Simulation summary

| Compound | Symmetry | System | Functional | Mean atomic volume [Å3/atom] | experimental value |
|---|---|---|---|---|---|
| GaScO₂ | P-1, No. 2 | - | DFT-r2SCAN | 12.9 | - |
| Cu₂RuSr₃ | P6₃/mcm, No. 193 | - | DFT-r2SCAN | 31.0 | - |
| Cu₂Bi₂Se₅ | P-3m1, No. 164 | - | r²SCAN+rVV10 | 24.8 | - |
| TlAsTe2 | R-3m | - | r²SCAN+rVV10 | 30.2 | - |
| FeCuF₆ | R32, No. 155 | - | r²SCAN+U | 11.9 | - |
| Th3IrH4O4 | Amm2 | - | DFT-r2SCAN | 12.1 | - |
| Ag₂VAs₂ | C2/m, No. 12 | - | r²SCAN+rVV10 | 16.4 | - |
| Re₂TaC | I4/mmm, No. 139 | - | DFT-r2SCAN | 13.2 | - |
| BiMn₂Sb | P-6m2, No. 187 | - | DFT-r2SCAN | 23.0 | - |
| AlRh₄FeSc₂B₂ | P4/mbm, No. 127 | - | DFT-r2SCAN | 12.6 | - |
| PuNi3-type Fe₃Th | - | - | DFT-r2SCAN | 16.4 | volume = 16.27 Å³/atom (diffraction) |
| MoCrF₇ | C2, No. 5 | - | r²SCAN+U+rVV10 | 12.3 | - |
| Au₃Mn₂Si | P2₁/m, No. 11 | - | DFT-r2SCAN | 16.9 | - |
| AuReTa₆ | Pm-3, No. 200 | - | DFT-r2SCAN | 17.4 | - |
| Rh₆AlFeCu₆O₁₅ | P3m1, No. 156 | - | r²SCAN+U | 11.5 | - |
| RuSnPd₂Te₆ | Pm, No. 6 | nonmagnetic calculation | r²SCAN+rVV10 | 24.6 | - |